Calculated properties

monoclinic NiSnF8 (nickel tin fluoride) in C2/m by r2SCAN+rVV10 → G-modulus 21 GPa, E-modulus 53 GPa
beta-boron oxide in Cmc21 by r2SCAN meta-GGA → G-modulus 171 GPa, E-modulus 386 GPa; vs experiment: B2O3 (amorphous): shear modulus 7 GPa, Young's modulus 17.4 GPa (293 K)
Hf3BO in Pnma by r2SCAN meta-GGA → G-modulus 134 GPa, E-modulus 325 GPa
rhombohedral Na8HfSi6O18 in R-3m by r2SCAN meta-GGA → G-modulus 56 GPa, E-modulus 144 GPa
cubic intermetallic ScAu2Zn in Fm-3m by r2SCAN meta-GGA → G-modulus 22 GPa, E-modulus 63 GPa
tetragonal MgAl2GeSb4 in I-42m by r2SCAN+rVV10 → G-modulus 26 GPa, E-modulus 67 GPa
monoclinic Sr2HfZrO6 (strontium hafnium zirconium oxide) in P21/c by r2SCAN meta-GGA → G-modulus 93 GPa, E-modulus 234 GPa
Ca2ScAlO5 in Pnma by r2SCAN meta-GGA → G-modulus 69 GPa, E-modulus 176 GPa
KAlTe2 in C2/c by r2SCAN+rVV10 → G-modulus 7 GPa, E-modulus 19 GPa
LiSbTe2 in P-3m1 by r2SCAN+rVV10 → G-modulus 21 GPa, E-modulus 53 GPa
monoclinic lithium nickel oxide (LiNiO2) in C2/m by r2SCAN+U → G-modulus 83 GPa, E-modulus 207 GPa
tetragonal HfTaC2 (hafnium tantalum carbide) in I41/amd by r2SCAN meta-GGA → G-modulus 220 GPa, E-modulus 527 GPa; vs experiment: HfTaC2 (alloy, Fm-3m): Young's modulus 559.3 GPa
triclinic LiCu4Mg5(SO4)5F5 in P-1 by r2SCAN meta-GGA → G-modulus 33 GPa, E-modulus 84 GPa
hexagonal CsFe4Al7O17 (cesium iron aluminum oxide) in P63/mmc by r2SCAN+U → G-modulus 65 GPa, E-modulus 171 GPa
Sb2Te3 in C2/m by r2SCAN+D4 → G-modulus 17 GPa, E-modulus 40 GPa; vs experiment: Sb2Te3 (R-3m): shear modulus 18 GPa (polycrystal, 300 K, resonant ultrasound), Young's modulus 45 GPa (polycrystal, 300 K, resonant ultrasound)
orthorhombic Ni5Ta11O32 (nickel tantalum oxide) in Cmmm by r2SCAN meta-GGA → G-modulus 95 GPa, E-modulus 247 GPa
tetragonal KAlSi2S6 in I4/mcm by r2SCAN+rVV10 → G-modulus 13 GPa, E-modulus 33 GPa
Ta2Pt3Se4S4 in Pbam by r2SCAN+rVV10 → G-modulus 28 GPa, E-modulus 70 GPa
Sc2Zr10Ga4C7Br in P63/mmc by r2SCAN meta-GGA → G-modulus 95 GPa, E-modulus 232 GPa
monoclinic TlAlS2 (thallium aluminum sulfide) in C2/c by r2SCAN meta-GGA → G-modulus 13 GPa, E-modulus 35 GPa
orthorhombic Hf3GeSi5 in Cmcm by DFT (PBEsol) → G-modulus 97 GPa, E-modulus 236 GPa
monoclinic PbScAlS4 (lead scandium aluminum sulfide) in P21 by r2SCAN meta-GGA → G-modulus 19 GPa, E-modulus 45 GPa
tetragonal Ga3Zr8Si5Te8 in P-4m2 by r2SCAN meta-GGA → G-modulus 34 GPa, E-modulus 80 GPa
triclinic AgPtF6 (silver platinum fluoride) in P-1 by r2SCAN meta-GGA → G-modulus 13 GPa, E-modulus 34 GPa